{"formula": "Cu8Ga", "sg": "I4/mmm", "xc": "r2SCAN meta-GGA", "bulk modulus B_0 [GPa]": 157}
{"formula": "Ca2CuGe2", "sg": "C2/m", "xc": "phonons alone in r²SCAN, at 300 K", "r2SCAN electron mean free path at 300 K [nm]": 8.6}
{"formula": "Sr2TeF2", "sg": "I4/mmm", "xc": "HSE06 hybrid DFT", "calculated direct gap E_g^dir [eV]": 3.49}
{"formula": "CrVO4-type VPO4", "sg": "Cmcm", "xc": "r²SCAN+U", "density [g cm⁻³]": 3.75, "energy above the lowest-energy combination of other phases [meV/atom]": -46}
{"formula": "ScAsTe", "sg": "Pnma", "case": "(1 0 2) slab", "xc": "r²SCAN+rVV10", "remark": "may be polar", "surface energy σ [J/m2]": 0.79}
{"formula": "ScMn3Rh3P4", "sg": "P-6m2", "xc": "r2SCAN meta-GGA", "atomic volume [Å³ per atom]": 13.9}
{"formula": "MgCd2S3", "sg": "Cmc21", "xc": "the RPA on the volume (on r²SCAN's orbitals)", "volume in the random-phase approximation [Å³ per atom]": 24.10}
{"formula": "CsCl-type VMn", "xc": "r2SCAN meta-GGA", "maximum atomic magnetic moment μ_max [Bohr magnetons]": 2.62, "magnetization [T]": 0.09, "spin polarization ratio at the Fermi energy (absolute value) [%]": 6}
{"formula": "Co2Sn13", "sg": "P-1", "xc": "PBEsol+DMFT at 600 K with a fixed double counting, paramagnetic", "charge gap of the paramagnetic DMFT solution [eV]": 0.0, "DFT+DMFT mass enhancement factor": 1.09, "Sommerfeld constant per formula unit calculated within DMFT [mJ/(mol K²)]": 14.8, "instantaneous local moment (DFT+DMFT) [Bohr magnetons]": 1.344, "DMFT persistent local moment [Bohr magnetons]": 0.07}
{"formula": "Zn2OS", "sg": "I-42d", "xc": "r2SCAN meta-GGA", "bulk modulus B_0 [GPa]": 108}
{"formula": "RbLiHgS2", "sg": "I-4m2", "xc": "r2SCAN meta-GGA", "bulk modulus B_0 [GPa]": 28}
{"formula": "B2 FeCo", "xc": "DFT (PBEsol)", "shear modulus μ [GPa]": 101, "elastic modulus [GPa]": 262}
{"formula": "Li2Co5GeB2", "sg": "P4/mbm", "xc": "r2SCAN meta-GGA", "remark": "the magnetic order is undecided", "maximum atomic magnetic moment μ_max [Bohr magnetons]": 1.07, "magnetization [T]": 0.07, "spin polarization ratio at the Fermi energy (absolute value) [%]": 17}
{"formula": "Rb3Au7", "sg": "Cmmm", "case": "no spin", "xc": "r2SCAN meta-GGA", "atomic volume [Å³ per atom]": 27.5, "observed": "Rb3Au7 (Cmmm): volume = 26.89 Å³/atom (diffraction)"}
{"formula": "juangodoyite Na2Cu(CO3)2", "xc": "r2SCAN meta-GGA", "atomic volume [Å³ per atom]": 11.5, "observed": "volume = 11.61 Å³/atom (diffraction)"}
{"formula": "LaRh3B2", "sg": "P6/mmm", "case": "(20-21) surface", "xc": "r2SCAN meta-GGA", "work function φ [eV]": 3.40}
{"formula": "V3AsN", "sg": "Cmcm", "xc": "DFT (PBEsol)", "density [g cm⁻³]": 6.94, "energy above the lowest-energy combination of other phases [meV/atom]": 25, "N(E_F) [per eV per atom]": 0.92}
{"formula": "breyite (monocalcium silicate)", "case": "gap: HSE06, wavelength: 589, thickness: 500", "xc": "an independent-particle absorption spectrum (r²SCAN, shifted to HSE06's gap)", "calculated energy of the absorption threshold above the fundamental gap [eV]": 0.59, "real part of the complex refractive index at 589 nm": 1.67, "birefringence at 589 nm": 0.007, "observed": "refractive index = 1.632 (wollastonite, at 589 nm, single listed value), size of the birefringence = 0.014 (wollastonite, single crystal, at 589 nm)"}
{"formula": "Li4Ni3Ti3Sb2O16", "sg": "Cm", "xc": "r²SCAN+U", "formation energy from the elements [eV per atom]": -2.26}
{"formula": "A15 Nb3Pt", "sg": "Pm-3n", "case": "(310) surface", "xc": "r2SCAN meta-GGA", "surface energy σ [J/m2]": 2.63}
{"formula": "HgAl2O(BO3)2", "sg": "R32", "xc": "r2SCAN meta-GGA", "density [g cm⁻³]": 4.10, "energy above the lowest-energy combination of other phases [meV/atom]": 58, "crystal binding energy relative to isolated atoms [eV per atom]": 5.81}
{"formula": "Al2SbAs", "sg": "I-42d", "case": "(1 1 0) slab", "xc": "r²SCAN+rVV10", "surface energy σ [J/m2]": 0.84}
{"formula": "Cu2ZnSiSe3S", "sg": "Cm", "xc": "HSE06 hybrid DFT", "calculated direct gap E_g^dir [eV]": 1.79, "calculated E_g (with SOC) [eV]": 1.76}
{"formula": "Sb2TeSe2", "sg": "C2/m", "case": "(1 0 0) slab", "xc": "r²SCAN+rVV10", "surface energy σ [J/m2]": 0.21}
{"formula": "titanium(I) fluoride", "sg": "R-3m", "xc": "r²SCAN+rVV10", "calculated band gap [eV]": 0.00}
{"formula": "Y6Ni2Rh", "sg": "Immm", "case": "(1 2 1) slab, no spin", "xc": "r2SCAN meta-GGA", "surface energy σ [J/m2]": 1.17}
{"formula": "Ca2WMoO8", "sg": "I-4", "xc": "r2SCAN meta-GGA", "atomic volume [Å³ per atom]": 13.0}
{"formula": "α-diiron trioxide", "xc": "r2SCAN meta-GGA", "density [g cm⁻³]": 5.32, "energy above the lowest-energy combination of other phases [meV/atom]": -80, "crystal binding energy relative to isolated atoms [eV per atom]": 5.26, "observed": "density = 5.26 g/cm³ (α (hematite)), cohesive energy = 2404.3 kJ/mol (298.15 K, atomisation enthalpy at 298 K)"}
{"formula": "Na2Ni3(PO4)2(OH)2", "sg": "C2/m", "xc": "r²SCAN+U", "density [g cm⁻³]": 3.82, "energy above the lowest-energy combination of other phases [meV/atom]": -7}
{"formula": "CaZn2O3", "sg": "Imm2", "xc": "r2SCAN meta-GGA", "density [g cm⁻³]": 4.53, "energy above the lowest-energy combination of other phases [meV/atom]": 95, "crystal binding energy relative to isolated atoms [eV per atom]": 4.33}
{"formula": "Dy3Ni2Ga3", "sg": "Cmcm", "xc": "r2SCAN meta-GGA", "remark": "4f moments left out", "total magnetic moment per atom [μB/atom]": 0.00}
{"formula": "LaRh2B2C", "sg": "I4/mmm", "case": "(1 0 1) slab", "xc": "r2SCAN meta-GGA", "work function φ [eV]": 2.70}